1. ZrFe4Pd (F-43m, No. 216): PBEsol (remark: without LO-TO splitting) ω_max(Γ) 366 cm⁻¹
2. rock-salt HfN (Fm-3m, No. 225): PET-OMAD-S (machine-learned potential) (remark: without LO-TO splitting) ω_max(Γ) 519 cm⁻¹
3. InGa4As4Bi (Imm2, No. 44): r2SCAN (remark: without LO-TO splitting) ω_max(Γ) 257 cm⁻¹
4. Ga2B2NAs3 (Cm): HSE06 (remark: without LO-TO splitting) ω_max(Γ) 734 cm⁻¹
5. VMo (Fd-3m, No. 227): PET-OMAD-S (machine-learned potential) (remark: without LO-TO splitting) ω_max(Γ) 300 cm⁻¹
6. LuYO3 (P2_1/m, No. 11): r2SCAN (remark: without LO-TO splitting) ω_max(Γ) 640 cm⁻¹
7. wolframite-type ScTaO4, -3% uniaxial strain along [010]: r2SCAN (remark: without LO-TO splitting) ω_max(Γ) 838 cm⁻¹
8. NbS2 (R-3m, No. 166): GFN1-xTB (tight binding) (remark: without LO-TO splitting) ω_max(Γ) 355 cm⁻¹ [observed: NbS2 (3-layer polytype, R3m): highest zone-centre phonon = 450 cm⁻¹ (Raman spectroscopy)]
9. Ba2SeH2 (I4/mmm, No. 139), +1% biaxial strain in the (100) plane, other dimensions held: r2SCAN (remark: without LO-TO splitting) ω_max(Γ) 840 cm⁻¹
10. IrPt (Pmma, No. 51): HSEsol (remark: without LO-TO splitting) ω_max(Γ) 198 cm⁻¹
11. MgNi2Ga (P4/mmm): r2SCAN (remark: without LO-TO splitting) ω_max(Γ) 352 cm⁻¹
12. W2B (I4/mcm, No. 140), +4.5% uniaxial strain along [100]: HSE06 (remark: without LO-TO splitting) ω_max(Γ) 592 cm⁻¹